Relaxed structures from a DFT study of interstitial Ag in AlP (F-43m)

They can include metastable forms and reference structures, such as a clean host or a free molecule. Learned potentials proposed many of the starting structures, and made any amorphous part.

A periodic cell (AgAl27P27, charge +1), relaxed in r2SCAN:
55
Lattice="-8.2175 0 8.2175 0 8.2175 8.2175 -8.2175 8.2175 0" pbc="T T T"
Al -2.685 2.645 0.058
Al -5.471 5.473 0.068
Al -0.073 2.648 2.669
Al -2.754 5.464 2.738
Al -5.49 8.195 2.743
P -4.119 4.102 4.104
P -6.859 6.835 4.104
P -9.605 9.559 4.114
Al -5.49 0.077 5.471
Al -2.75 2.735 5.467
Al -10.898 5.473 5.488
Al -5.49 5.465 5.47
Al -0.086 5.476 5.452
Al -8.22 8.197 5.472
Al -2.763 8.199 5.47
Al -5.488 10.872 5.472
P -6.859 4.104 6.84
P -4.125 6.835 6.836
P -6.873 9.574 6.848
P -9.603 12.316 6.843
P -9.589 6.858 6.861
P -12.324 9.602 6.855
Al -5.496 2.736 8.21
Al -8.225 5.465 8.204
Al -2.76 5.466 8.202
Al -10.962 8.224 8.217
Al -5.492 8.199 8.197
Al -0.053 8.229 8.249
Al -8.231 10.954 8.209
P -9.599 4.109 9.579
P -12.315 6.859 9.593
P -6.882 6.863 9.564
P -15.063 9.559 9.573
P -9.601 9.599 9.578
P -4.139 9.563 9.588
P -12.336 12.314 9.575
P -6.863 12.312 9.583
P -9.597 15.03 9.581
Al -5.51 5.475 10.872
Al -8.238 8.226 10.94
Al -2.711 8.228 10.907
Al -10.97 10.953 10.948
Al -5.487 10.954 10.955
Al -8.22 13.678 10.959
P -15.165 12.263 12.229
P -9.612 6.864 12.298
P -12.33 9.572 12.305
P -6.875 9.598 12.305
P -9.599 12.312 12.315
P -12.308 15.116 12.282
Al -8.225 10.956 13.691
Ag -13.708 13.598 13.688
P -9.59 9.562 15.039
P -12.252 12.254 15.147
P -15.109 15.116 15.092

A periodic cell (AgAl27P27, charge -1), relaxed in r2SCAN with forces of up to 0.10 eV/Å left:
55
Lattice="-8.2175 0 8.2175 0 8.2175 8.2175 -8.2175 8.2175 0" pbc="T T T"
Al -2.739 2.731 0.008
Al -5.471 5.483 0.021
Al -2.745 0.006 2.739
Al -5.469 2.727 2.747
Al -0.009 2.733 2.74
Al -8.194 5.481 2.742
Al -2.738 5.479 2.742
Al -5.468 8.192 2.747
P -4.108 4.117 4.111
P -6.851 6.857 4.123
P -9.589 9.588 4.099
Al -5.471 0.007 5.479
Al -8.206 2.736 5.481
Al -2.745 2.727 5.474
Al -10.887 5.527 5.55
Al -5.476 5.481 5.482
Al -0.018 5.481 5.479
Al -8.227 8.223 5.462
Al -2.746 8.193 5.476
Al -5.545 10.863 5.561
P -9.595 12.329 6.841
P -6.852 4.111 6.856
P -9.557 6.881 6.876
P -4.123 6.861 6.855
P -6.902 9.55 6.898
P -12.332 9.59 6.851
Al -8.219 5.451 8.219
Al -2.744 5.485 8.199
Al -10.972 8.225 8.213
Al -5.462 8.222 8.226
Al -13.692 10.953 8.213
Al -8.222 10.97 8.221
Al -8.214 16.423 8.219
P -9.546 9.558 9.549
P -12.316 12.328 9.531
P -9.584 4.108 9.582
P -12.309 6.857 9.584
P -6.881 6.879 9.564
P -15.058 9.582 9.595
P -4.104 9.588 9.583
P -6.839 12.325 9.595
P -9.585 15.062 9.587
Al -5.544 5.532 10.886
Al -10.895 10.882 10.894
Al -8.213 8.225 10.978
P -9.582 6.857 12.317
P -12.326 9.548 12.329
P -6.848 9.588 12.337
P -15.124 12.319 12.341
Ag -12.344 12.315 12.343
P -9.528 12.325 12.317
P -12.324 15.119 12.328
P -9.589 9.582 15.06
P -12.334 12.323 15.123
P -15.063 15.061 15.067

A periodic cell (AgAl27P27, net moment 1 μB), relaxed in r2SCAN with forces of up to 0.10 eV/Å left:
55
Lattice="-8.2175 0 8.2175 0 8.2175 8.2175 -8.2175 8.2175 0" pbc="T T T"
Al -2.731 2.725 0.011
Al -5.48 5.483 0.019
Al -2.734 0.005 2.733
Al -5.473 2.734 2.745
Al -0.009 2.726 2.733
Al -8.2 5.483 2.737
Al -2.738 5.476 2.743
Al -5.48 8.197 2.737
P -4.109 4.114 4.111
P -6.849 6.851 4.118
P -9.59 9.589 4.106
Al -5.481 0.006 5.486
Al -8.206 2.728 5.488
Al -2.744 2.734 5.476
Al -5.477 5.477 5.481
Al -0.014 5.483 5.485
Al -8.221 8.22 5.458
Al -2.735 8.198 5.486
Al -10.873 5.546 5.563
Al -5.552 10.863 5.563
P -12.328 9.589 6.849
P -9.593 12.326 6.843
P -6.849 4.11 6.852
P -9.548 6.888 6.887
P -4.117 6.853 6.851
P -6.895 9.55 6.894
Al -5.484 2.728 8.21
Al -8.219 5.448 8.219
Al -2.735 5.485 8.203
Al -10.976 8.222 8.218
Al -5.458 8.22 8.221
Al -8.22 10.976 8.22
Al -8.214 16.422 8.22
P -12.325 12.329 9.542
P -9.586 4.108 9.588
P -12.317 6.851 9.588
P -6.891 6.889 9.551
P -15.064 9.581 9.589
P -9.548 9.555 9.55
P -4.107 9.588 9.589
P -6.842 12.324 9.594
P -9.586 15.062 9.589
Al -5.56 5.55 10.872
Al -10.885 10.875 10.886
Al -8.217 8.222 10.982
P -9.585 6.851 12.322
P -12.326 9.549 12.33
P -6.846 9.588 12.332
P -15.112 12.324 12.331
Ag -12.341 12.329 12.337
P -9.54 12.326 12.327
P -12.326 15.108 12.327
P -9.585 9.581 15.067
P -12.326 12.325 15.113
P -15.062 15.061 15.067

A periodic cell (AgAl27P27, net moment 1 μB), relaxed in r2SCAN with forces of up to 0.15 eV/Å left:
55
Lattice="-8.2175 0 8.2175 0 8.2175 8.2175 -8.2175 8.2175 0" pbc="T T T"
Al -5.479 8.192 2.729
P -4.031 4.048 4.034
P -9.616 9.631 4.041
P -6.859 6.807 4.05
Al -5.385 5.307 5.388
Al -8.341 8.275 5.387
Al -2.722 8.195 5.477
Al -10.946 10.936 5.49
Al -5.478 10.938 5.478
Al -8.21 13.664 5.481
Ag -6.66 6.984 6.669
P -6.829 4.045 6.833
P -9.633 6.846 6.832
P -12.318 9.571 6.831
P -4.044 6.81 6.857
P -6.855 9.617 6.86
P -9.584 12.299 6.852
Al -10.923 2.752 8.19
Al -8.202 5.463 8.207
Al -10.976 8.198 8.218
Al -13.69 10.908 8.217
Al -8.232 10.936 8.238
Al -10.944 13.641 8.239
Al -5.478 13.666 8.213
Al -8.21 16.403 8.216
Al -5.383 8.272 8.352
P -9.563 4.115 9.562
P -12.331 6.825 9.58
P -6.833 6.844 9.635
P -15.067 9.563 9.585
P -9.594 9.554 9.597
P -4.035 9.632 9.618
P -12.33 12.288 9.597
P -6.846 12.299 9.585
P -9.587 15.037 9.588
Al -8.188 2.75 10.924
Al -10.923 5.476 10.922
Al -5.486 10.936 10.95
Al -8.235 13.641 10.945
Al -10.947 16.392 10.95
Al -8.215 8.198 10.98
Al -10.963 10.913 10.969
Al -13.687 13.668 10.969
P -9.58 6.822 12.332
P -12.336 9.55 12.336
P -6.831 9.572 12.322
P -15.058 12.306 12.325
P -9.59 12.288 12.335
P -12.314 15.052 12.315
Al -8.213 10.907 13.696
Al -10.967 13.669 13.689
Al -13.688 16.41 13.691
P -9.584 9.56 15.073
P -12.326 12.307 15.056
P -15.059 15.043 15.06

A periodic cell (AgAl27P27, net moment 1 μB), relaxed in r2SCAN with forces of up to 0.28 eV/Å left:
55
Lattice="-8.2175 0 8.2175 0 8.2175 8.2175 -8.2175 8.2175 0" pbc="T T T"
Al -5.504 8.196 2.736
Al -8.227 10.913 2.738
Al -2.825 5.299 2.827
P -6.87 6.834 4.099
P -9.617 9.587 4.112
P -4.202 4.065 4.184
Al -8.233 8.208 5.449
Al -8.255 2.782 5.523
Al -5.534 5.49 5.521
Al -2.739 8.195 5.489
Al -5.465 10.91 5.453
Al -10.96 10.953 5.481
Al -8.191 13.636 5.486
P -9.62 6.86 6.789
P -6.844 9.561 6.824
P -12.428 9.662 6.81
P -9.592 12.309 6.843
P -6.918 4.17 6.899
P -4.112 6.836 6.851
Al -11.061 8.291 8.031
Al -5.545 2.783 8.24
Al -5.46 8.214 8.212
Al -8.2 10.943 8.182
Al -2.745 10.915 8.218
Al -5.497 13.631 8.176
Al -10.963 13.677 8.217
Al -8.228 16.413 8.216
Al -8.299 5.53 8.285
P -9.621 4.049 9.614
P -12.426 6.809 9.558
P -6.809 6.87 9.595
P -15.076 9.569 9.579
P -4.123 9.585 9.603
P -9.588 9.661 9.568
P -12.348 12.331 9.587
P -6.866 12.311 9.574
P -9.602 15.056 9.585
Ag -9.944 7.17 9.89
Al -10.973 10.966 10.947
Al -5.499 10.954 10.943
Al -8.236 13.677 10.949
Al -8.073 8.283 11.038
Al -13.699 13.692 10.958
Al -10.971 16.421 10.959
P -12.31 9.55 12.302
P -15.057 12.291 12.31
P -9.609 12.324 12.324
P -12.358 15.075 12.335
P -9.567 6.809 12.396
P -6.834 9.661 12.397
Al -5.511 8.195 13.701
Al -10.979 13.687 13.673
P -12.319 12.287 15.043
P -9.589 9.571 15.064
P -15.074 15.04 15.063

A periodic cell (AgAl64P64, charge +1), relaxed in r2SCAN:
129
Lattice="-10.9567 0 10.9567 0 10.9567 10.9567 -10.9567 10.9567 0" pbc="T T T"
Al -2.738 2.737 0.007
Al -0.057 0.055 0.057
Al -5.407 5.406 0.072
Al -8.206 8.225 0.089
Al -2.74 0.004 2.739
Al -5.472 2.737 2.741
Al -0.008 2.737 2.738
Al -2.74 5.47 2.739
Al -10.957 8.223 2.748
Al -8.213 5.479 2.752
Al -5.473 8.218 2.754
Al -8.219 10.964 2.751
P -4.112 4.111 4.111
P -6.848 6.853 4.112
P -9.587 9.591 4.109
P -12.326 12.323 4.11
Al -5.423 0.055 5.422
Al -0.071 5.407 5.407
Al -2.741 2.737 5.471
Al -8.213 2.755 5.474
Al -10.956 5.487 5.48
Al -5.48 5.482 5.48
Al -13.688 8.223 5.478
Al -8.218 8.223 5.481
Al -2.754 8.218 5.472
Al -10.955 10.956 5.481
Al -5.48 10.959 5.48
Al -8.22 13.686 5.476
P -6.85 4.117 6.85
P -9.588 6.856 6.848
P -4.112 6.853 6.847
P -12.327 9.591 6.849
P -6.849 9.592 6.848
P -9.588 12.329 6.848
P -15.057 12.335 6.85
P -12.339 15.054 6.853
Al -8.218 0.091 8.217
Al -10.962 2.754 8.223
Al -5.474 2.754 8.212
Al -13.684 5.479 8.222
Al -8.218 5.49 8.217
Al -2.752 5.479 8.212
Al -16.348 8.225 8.229
Al -10.955 8.223 8.218
Al -5.482 8.223 8.217
Al -0.089 8.226 8.204
Al -13.685 10.964 8.217
Al -8.219 10.956 8.217
Al -2.752 10.965 8.218
Al -10.96 13.686 8.216
Al -5.477 13.686 8.219
Al -8.218 16.351 8.217
P -9.586 4.117 9.585
P -12.324 6.853 9.587
P -6.848 6.856 9.587
P -15.048 9.609 9.608
P -9.588 9.592 9.586
P -4.11 9.592 9.585
P -12.327 12.331 9.589
P -6.85 12.328 9.585
P -17.794 12.351 9.598
P -15.069 15.073 9.587
P -9.601 15.058 9.601
P -12.339 17.798 9.593
Al -8.224 2.754 10.961
Al -10.956 5.482 10.955
Al -5.48 5.487 10.954
Al -13.682 8.218 10.963
Al -8.219 8.223 10.953
Al -2.749 8.224 10.956
Al -16.428 10.977 10.964
Al -10.956 10.959 10.955
Al -5.482 10.956 10.953
Al -13.695 13.706 10.954
Al -8.217 13.686 10.959
Al -10.964 16.437 10.963
P -12.325 4.111 12.324
P -15.053 6.856 12.339
P -9.589 6.853 12.322
P -17.784 9.609 12.345
P -12.329 9.598 12.328
P -6.851 9.592 12.325
P -20.541 12.335 12.335
P -15.064 12.344 12.329
P -9.591 12.331 12.325
P -4.112 12.323 12.324
P -17.806 15.073 12.323
P -12.332 15.074 12.329
P -6.855 15.054 12.338
P -15.068 17.814 12.324
P -9.595 17.797 12.338
P -12.335 20.54 12.334
Al -8.224 5.479 13.683
Al -10.964 8.218 13.681
Al -5.48 8.224 13.686
Al -13.697 10.969 13.695
Al -8.218 10.965 13.683
Al -16.439 13.706 13.697
Al -10.955 13.706 13.693
Al -13.697 16.448 13.695
P -9.61 9.611 15.045
P -12.34 6.856 15.052
P -15.064 9.598 15.063
P -17.803 12.33 15.065
P -12.331 12.345 15.061
P -6.852 12.335 15.056
P -20.539 15.054 15.053
P -15.063 15.074 15.06
P -9.588 15.072 15.068
P -17.799 17.798 15.052
P -12.326 17.813 15.066
P -15.058 20.54 15.057
Al -8.231 8.226 16.345
Al -10.966 10.978 16.426
Al -13.699 13.706 16.437
Al -16.43 16.436 16.427
P -20.625 17.748 17.723
P -12.346 9.611 17.783
P -15.067 12.331 17.801
P -9.6 12.351 17.793
P -17.792 15.057 17.791
P -12.325 15.072 17.804
P -15.055 17.797 17.797
P -17.758 20.609 17.753
Ag -19.174 19.112 19.175
P -12.336 12.335 20.54
P -15.054 15.054 20.538
P -17.725 17.744 20.625
P -20.594 20.61 20.593

A periodic cell (AgAl64P64, net moment 1 μB), relaxed in r2SCAN:
129
Lattice="-10.9567 0 10.9567 0 10.9567 10.9567 -10.9567 10.9567 0" pbc="T T T"
Al -5.471 5.466 0.014
Al -8.225 8.222 0.02
Al -10.959 10.955 0.004
Al -8.216 5.479 2.739
Al -2.738 5.471 2.738
Al -5.48 8.212 2.74
Al -13.692 10.954 2.737
Al -8.22 10.955 2.738
Al -10.959 13.688 2.737
P -4.11 4.107 4.11
P -6.847 6.846 4.109
P -9.586 9.584 4.11
P -12.328 12.324 4.107
Al -5.471 0.013 5.47
Al -8.216 2.736 5.481
Al -10.958 5.478 5.481
Al -5.479 5.476 5.48
Al -0.014 5.467 5.472
Al -13.675 8.221 5.471
Al -8.216 8.212 5.479
Al -2.74 8.213 5.481
Al -10.96 10.955 5.475
Al -5.482 10.956 5.483
Al -13.693 13.69 5.476
Al -8.224 13.672 5.472
P -6.848 4.106 6.848
P -9.587 6.845 6.849
P -4.108 6.846 6.848
P -12.32 9.588 6.848
P -6.848 9.584 6.848
P -15.063 12.329 6.846
P -9.591 12.319 6.847
P -12.33 15.062 6.846
Al -8.224 0.012 8.226
Al -5.48 2.735 8.216
Al -13.681 5.468 8.225
Al -8.216 5.476 8.216
Al -2.737 5.478 8.216
Al -10.956 8.212 8.216
Al -5.479 8.212 8.217
Al -0.019 8.221 8.226
Al -13.672 10.977 8.204
Al -8.215 10.955 8.214
Al -2.737 10.955 8.222
Al -10.979 13.671 8.204
Al -5.473 13.673 8.226
Al -16.34 8.304 8.311
Al -8.307 16.336 8.31
P -9.587 4.107 9.587
P -12.322 6.845 9.589
P -6.848 6.845 9.587
P -15.007 9.643 9.645
P -9.585 9.585 9.584
P -4.11 9.584 9.587
P -17.806 12.329 9.589
P -12.326 12.326 9.595
P -6.848 12.319 9.591
P -9.647 15.007 9.645
P -15.067 15.066 9.586
P -12.331 17.805 9.59
Al -10.958 5.471 10.958
Al -5.481 5.478 10.958
Al -13.676 8.199 10.977
Al -8.216 8.212 10.955
Al -16.449 10.976 10.979
Al -10.954 10.952 10.954
Al -5.474 10.955 10.96
Al -19.176 13.69 10.96
Al -13.699 13.695 10.956
Al -8.204 13.673 10.977
Al -2.736 13.688 10.959
Al -10.981 16.447 10.981
Al -13.693 19.173 10.96
P -12.326 4.104 12.326
P -15.065 6.843 12.331
P -9.589 6.845 12.322
P -17.804 9.588 12.332
P -12.328 9.591 12.326
P -6.849 9.588 12.32
P -20.545 12.324 12.326
P -15.061 12.325 12.328
P -9.594 12.327 12.325
P -4.106 12.324 12.328
P -17.807 15.063 12.323
P -12.327 15.057 12.327
P -6.847 15.062 12.331
P -15.063 17.804 12.322
P -9.59 17.805 12.331
P -12.326 20.543 12.326
Al -8.224 5.468 13.682
Al -10.979 8.199 13.676
Al -5.47 8.223 13.677
Al -13.7 10.952 13.7
Al -8.204 10.977 13.673
Al -16.45 13.673 13.677
Al -10.956 13.696 13.699
Al -5.476 13.69 13.694
Al -13.672 16.447 13.673
Al -10.96 19.173 13.694
P -9.647 9.644 15.006
P -15.009 15.01 15.01
P -17.804 17.807 15.027
P -12.332 6.844 15.065
P -15.069 9.585 15.069
P -17.806 12.319 15.062
P -12.328 12.326 15.061
P -6.848 12.329 15.063
P -20.544 15.06 15.066
P -9.586 15.066 15.067
P -12.321 17.804 15.062
P -15.064 20.541 15.066
Al -8.311 8.306 16.338
Al -16.348 16.343 16.348
Al -10.979 10.977 16.45
Al -13.676 13.673 16.45
P -12.331 9.589 17.805
P -15.062 12.32 17.808
P -9.589 12.329 17.807
P -17.805 15.024 17.805
P -12.323 15.062 17.807
P -20.582 17.805 17.805
Ag -17.814 17.809 17.81
P -15.027 17.806 17.803
P -17.804 20.58 17.803
Al -10.959 13.691 19.177
P -12.325 12.324 20.545
P -15.065 15.06 20.544
P -20.544 20.541 20.545
P -17.805 17.805 20.583

A periodic cell (AgAl27P27, charge +1), relaxed in r2SCAN with forces of up to 0.12 eV/Å left:
55
Lattice="-8.2175 0 8.2175 0 8.2175 8.2175 -8.2175 8.2175 0" pbc="T T T"
Al -2.707 2.713 0.019
Al -5.47 5.483 0.025
Al -8.2 8.202 0.009
Al -8.195 5.465 2.749
Al -10.928 8.205 2.746
Al -5.443 2.74 2.763
Al -2.712 5.488 2.785
P -4.074 4.112 4.127
P -6.808 6.818 4.129
P -9.581 9.602 4.115
Ag -6.815 9.645 4.096
Al -8.179 2.736 5.496
Al -10.915 5.486 5.473
Al -5.428 5.465 5.514
Al -13.663 8.221 5.495
Al -2.694 8.199 5.518
Al -10.933 10.968 5.51
Al -8.198 13.709 5.517
Al -8.248 8.139 5.575
P -6.816 4.109 6.866
P -9.584 6.826 6.899
P -4.067 6.84 6.876
P -12.296 9.589 6.866
P -6.799 9.593 6.903
P -9.552 12.325 6.868
Al -8.154 5.491 8.228
Al -10.921 8.246 8.236
Al -13.65 10.969 8.228
Al -8.193 10.966 8.25
Al -10.918 13.685 8.242
Al -5.423 8.199 8.251
P -9.61 4.177 9.546
P -12.257 6.82 9.568
P -6.814 6.856 9.611
P -15.044 9.595 9.572
P -9.549 9.587 9.611
P -4.075 9.592 9.611
P -12.292 12.327 9.61
P -6.811 12.327 9.61
P -9.554 15.063 9.606
Al -8.292 2.849 10.866
Al -13.578 8.132 10.9
Al -8.181 8.219 10.982
Al -10.911 10.966 10.968
Al -13.649 13.705 10.965
P -9.552 6.852 12.348
P -6.811 9.591 12.345
P -15.036 12.367 12.349
P -12.292 15.072 12.345
P -12.257 9.592 12.36
P -9.551 12.326 12.351
Al -13.564 11.048 13.819
P -9.552 9.593 15.084
P -12.242 12.383 15.134
P -15.028 15.074 15.085

A periodic cell (AgAl27P27, charge +1), relaxed in HSE06:
55
Lattice="-8.2175 0 8.2175 0 8.2175 8.2175 -8.2175 8.2175 0" pbc="T T T"
Al -2.691 2.656 0.052
Al -5.474 5.47 0.077
Al -0.067 2.654 2.677
Al -2.755 5.46 2.734
Al -5.495 8.2 2.742
P -4.12 4.102 4.099
P -6.855 6.832 4.106
P -9.608 9.567 4.113
Al -5.492 0.077 5.469
Al -2.756 2.736 5.467
Al -10.887 5.471 5.486
Al -5.488 5.461 5.474
Al -0.095 5.474 5.453
Al -8.22 8.199 5.465
Al -2.76 8.201 5.472
Al -5.491 10.866 5.471
P -6.863 4.101 6.84
P -4.124 6.839 6.837
P -6.872 9.571 6.85
P -9.605 12.312 6.844
P -9.583 6.86 6.857
P -12.325 9.595 6.853
Al -5.494 2.735 8.204
Al -8.228 5.461 8.205
Al -2.76 5.466 8.2
Al -10.962 8.219 8.218
Al -5.489 8.201 8.201
Al -0.049 8.229 8.25
Al -8.229 10.952 8.211
P -9.597 4.101 9.582
P -12.321 6.859 9.597
P -6.883 6.861 9.56
P -15.067 9.567 9.571
P -9.6 9.595 9.579
P -4.127 9.564 9.585
P -12.335 12.313 9.571
P -6.866 12.312 9.591
P -9.602 15.039 9.577
Al -5.509 5.474 10.863
Al -8.236 8.223 10.942
Al -2.712 8.23 10.912
Al -10.969 10.952 10.948
Al -5.482 10.951 10.95
Al -8.224 13.687 10.956
P -15.16 12.265 12.234
P -9.617 6.86 12.297
P -12.329 9.572 12.308
P -6.874 9.602 12.304
P -9.591 12.312 12.312
P -12.305 15.113 12.28
Al -8.229 10.951 13.695
Ag -13.706 13.605 13.69
P -9.594 9.564 15.052
P -12.257 12.257 15.141
P -15.113 15.113 15.095

A periodic cell (AgAl27P27, net moment 1 μB), relaxed in HSE06 with forces of up to 0.13 eV/Å left:
55
Lattice="-8.2175 0 8.2175 0 8.2175 8.2175 -8.2175 8.2175 0" pbc="T T T"
Al -2.733 2.727 0.005
Al -5.476 5.48 0.009
Al -5.473 2.735 2.746
Al -8.208 5.479 2.74
Al -2.742 5.476 2.746
Al -5.475 8.205 2.741
Al -8.221 10.946 2.736
P -4.109 4.11 4.111
P -6.845 6.848 4.109
P -9.593 9.592 4.098
Al -8.221 8.219 5.446
Al -8.212 2.73 5.486
Al -2.743 2.735 5.476
Al -5.474 5.476 5.477
Al -0.006 5.479 5.481
Al -13.695 8.215 5.483
Al -2.739 8.204 5.483
Al -10.862 5.56 5.575
Al -5.564 10.853 5.574
P -6.843 4.103 6.846
P -4.109 6.848 6.847
P -12.336 9.593 6.844
P -9.594 12.335 6.842
P -9.532 6.904 6.905
P -6.91 9.533 6.909
Al -8.218 5.435 8.219
Al -2.739 5.481 8.211
Al -10.991 8.221 8.218
Al -5.443 8.219 8.222
Al -13.698 10.947 8.217
Al -8.22 10.985 8.221
Al -8.215 16.424 8.221
P -6.907 6.905 9.535
P -9.532 9.538 9.535
P -9.592 4.103 9.593
P -12.325 6.847 9.591
P -15.062 9.582 9.592
P -4.1 9.592 9.592
P -12.327 12.329 9.557
P -6.84 12.333 9.595
P -9.586 15.061 9.588
Al -5.572 5.564 10.86
Al -10.874 10.863 10.875
Al -8.217 8.222 10.995
Al -2.737 8.216 10.954
P -9.589 6.847 12.33
P -12.325 9.565 12.331
P -6.842 9.592 12.34
P -15.097 12.324 12.328
Ag -12.339 12.332 12.337
P -9.556 12.325 12.329
P -12.325 15.094 12.326
P -9.586 9.581 15.065
P -12.323 12.324 15.099
P -15.065 15.061 15.067

A periodic cell (AgAl27P27, net moment 1 μB), relaxed in HSE06:
55
Lattice="-8.2175 0 8.2175 0 8.2175 8.2175 -8.2175 8.2175 0" pbc="T T T"
Al -0.082 0.036 0.059
Al -2.665 2.631 0.076
Al -5.479 5.474 0.057
Al -2.678 0.036 2.666
Al -0.092 2.632 2.651
Al -2.754 5.466 2.737
Al -5.495 8.203 2.738
P -4.122 4.1 4.104
P -6.861 6.835 4.101
P -9.609 9.574 4.123
Al -5.492 0.034 5.467
Al -2.754 2.732 5.477
Al -10.905 5.473 5.482
Al -5.489 5.463 5.472
Al -0.077 5.475 5.456
Al -8.225 8.203 5.467
Al -2.757 8.204 5.473
Al -5.491 10.883 5.47
P -6.859 4.101 6.838
P -4.12 6.837 6.843
P -12.331 9.584 6.849
P -6.869 9.574 6.847
P -9.599 12.315 6.844
P -9.585 6.858 6.851
Al -5.487 2.732 8.205
Al -8.228 5.466 8.204
Al -2.752 5.458 8.209
Al -10.963 8.212 8.216
Al -5.488 8.205 8.204
Al -8.233 10.95 8.214
P -9.597 4.123 9.581
P -12.327 6.857 9.597
P -6.875 6.859 9.56
P -15.057 9.571 9.566
P -9.6 9.589 9.578
P -4.142 9.571 9.593
P -12.336 12.314 9.579
P -6.864 12.315 9.582
P -9.598 15.034 9.579
Al -5.505 5.476 10.885
Al -8.236 8.213 10.941
Al -10.966 10.949 10.945
Al -5.493 10.949 10.954
Al -8.229 13.676 10.952
P -15.167 12.258 12.225
P -9.616 6.86 12.305
P -12.332 9.574 12.31
P -6.871 9.587 12.307
P -9.599 12.315 12.314
P -12.29 15.12 12.264
Al -8.226 10.951 13.683
Ag -13.706 13.619 13.69
P -9.587 9.573 15.033
P -15.131 15.12 15.106
P -12.249 12.251 15.151

A periodic cell (AgAl27P27, charge -1), relaxed in HSE06 with forces of up to 0.12 eV/Å left:
55
Lattice="-8.2175 0 8.2175 0 8.2175 8.2175 -8.2175 8.2175 0" pbc="T T T"
Al -5.473 5.482 0.016
Al -2.747 0.003 2.743
Al -5.469 2.728 2.749
Al -8.199 5.481 2.742
Al -2.743 5.479 2.746
Al -5.466 8.198 2.748
Al -8.218 10.954 2.742
P -4.107 4.113 4.111
P -6.847 6.853 4.116
P -9.591 9.594 4.092
Al -8.228 8.222 5.449
Al -8.215 2.739 5.478
Al -2.747 2.727 5.474
Al -5.472 5.479 5.477
Al -0.014 5.48 5.479
Al -13.685 8.22 5.475
Al -2.748 8.2 5.475
Al -10.876 5.54 5.56
Al -5.556 10.852 5.573
P -6.846 4.103 6.849
P -4.115 6.856 6.849
P -12.34 9.594 6.849
P -9.598 12.333 6.837
P -9.541 6.895 6.893
P -6.917 9.531 6.914
Al -8.218 5.436 8.22
Al -2.743 5.483 8.203
Al -10.985 8.224 8.213
Al -5.447 8.22 8.227
Al -13.69 10.956 8.22
Al -8.222 10.98 8.221
Al -2.741 10.951 8.217
Al -8.215 16.42 8.22
P -6.897 6.894 9.548
P -9.53 9.541 9.533
P -12.313 12.331 9.542
P -9.591 4.102 9.589
P -12.318 6.853 9.588
P -15.059 9.582 9.594
P -4.096 9.594 9.587
P -6.837 12.33 9.598
P -9.588 15.062 9.59
Al -5.554 5.543 10.875
Al -10.884 10.87 10.882
Al -8.213 8.224 10.992
P -9.587 6.853 12.325
P -12.326 9.559 12.33
P -6.846 9.593 12.345
P -15.112 12.322 12.344
Ag -12.343 12.314 12.342
P -9.541 12.328 12.314
P -12.323 15.107 12.327
P -9.588 9.582 15.061
P -12.337 12.326 15.111
P -15.062 15.063 15.065

A periodic cell (AgAl27P27, charge +1), relaxed in DD-RSH-CAM:
55
Lattice="-8.2175 0 8.2175 0 8.2175 8.2175 -8.2175 8.2175 0" pbc="T T T"
Al -2.69 2.655 0.054
Al -5.474 5.469 0.079
Al -0.069 2.653 2.675
Al -2.755 5.46 2.734
Al -5.495 8.2 2.742
P -4.121 4.102 4.099
P -6.855 6.832 4.106
P -9.608 9.568 4.113
Al -5.492 0.077 5.469
Al -2.756 2.736 5.467
Al -10.885 5.471 5.486
Al -5.488 5.461 5.474
Al -0.096 5.474 5.453
Al -8.219 8.199 5.465
Al -2.76 8.2 5.473
Al -5.491 10.863 5.471
P -6.863 4.101 6.84
P -4.124 6.839 6.837
P -9.606 12.312 6.844
P -9.582 6.861 6.857
P -12.325 9.596 6.853
P -6.873 9.57 6.85
Al -5.494 2.735 8.204
Al -8.228 5.46 8.204
Al -2.76 5.466 8.2
Al -10.962 8.219 8.218
Al -5.488 8.201 8.201
Al -8.229 10.952 8.211
Al -0.051 8.231 8.251
P -9.597 4.102 9.582
P -12.321 6.86 9.598
P -6.884 6.862 9.559
P -15.066 9.568 9.571
P -9.6 9.596 9.579
P -4.128 9.564 9.585
P -12.334 12.313 9.57
P -6.867 12.312 9.591
P -9.602 15.039 9.577
Al -5.509 5.474 10.862
Al -8.236 8.223 10.942
Al -2.71 8.231 10.911
Al -10.969 10.951 10.948
Al -5.482 10.951 10.95
Al -8.224 13.687 10.956
P -15.162 12.262 12.232
P -9.618 6.861 12.296
P -12.328 9.571 12.307
P -6.874 9.603 12.303
P -9.59 12.312 12.312
P -12.302 15.115 12.277
Al -8.229 10.95 13.695
Ag -13.706 13.606 13.69
P -9.594 9.564 15.051
P -12.255 12.255 15.143
P -15.116 15.115 15.097

A periodic cell (AgAl27P27, net moment 1 μB), relaxed in DD-RSH-CAM with forces of up to 0.15 eV/Å left:
55
Lattice="-8.2175 0 8.2175 0 8.2175 8.2175 -8.2175 8.2175 0" pbc="T T T"
Al -5.476 5.48 0.009
Al -5.472 2.735 2.747
Al -8.208 5.479 2.74
Al -2.744 5.475 2.747
Al -5.475 8.204 2.741
Al -8.221 10.945 2.735
P -4.108 4.111 4.111
P -6.845 6.847 4.109
P -9.594 9.593 4.098
Al -8.221 8.219 5.445
Al -8.212 2.729 5.487
Al -2.744 2.735 5.476
Al -5.473 5.476 5.476
Al -0.006 5.48 5.482
Al -13.696 8.215 5.484
Al -2.739 8.204 5.483
Al -10.86 5.563 5.578
Al -5.565 10.85 5.577
P -6.842 4.103 6.846
P -4.109 6.848 6.847
P -12.336 9.594 6.844
P -9.595 12.335 6.841
P -9.53 6.907 6.907
P -6.911 9.531 6.911
Al -8.218 5.434 8.219
Al -2.739 5.482 8.211
Al -10.992 8.221 8.218
Al -5.441 8.219 8.222
Al -13.699 10.946 8.217
Al -2.732 10.943 8.223
Al -8.22 10.986 8.221
Al -8.215 16.424 8.221
P -6.909 6.908 9.532
P -9.53 9.536 9.532
P -9.593 4.103 9.593
P -12.326 6.846 9.592
P -15.062 9.582 9.592
P -4.1 9.593 9.593
P -12.328 12.329 9.558
P -6.839 12.333 9.596
P -9.586 15.061 9.588
Al -5.574 5.567 10.858
Al -10.872 10.86 10.872
Al -8.217 8.221 10.996
Al -2.737 8.216 10.953
P -9.59 6.847 12.33
P -12.325 9.566 12.331
P -6.841 9.593 12.34
P -15.097 12.324 12.328
Ag -12.339 12.332 12.336
P -9.556 12.325 12.329
P -12.325 15.094 12.326
P -9.586 9.581 15.065
P -12.323 12.324 15.098
P -15.065 15.062 15.068
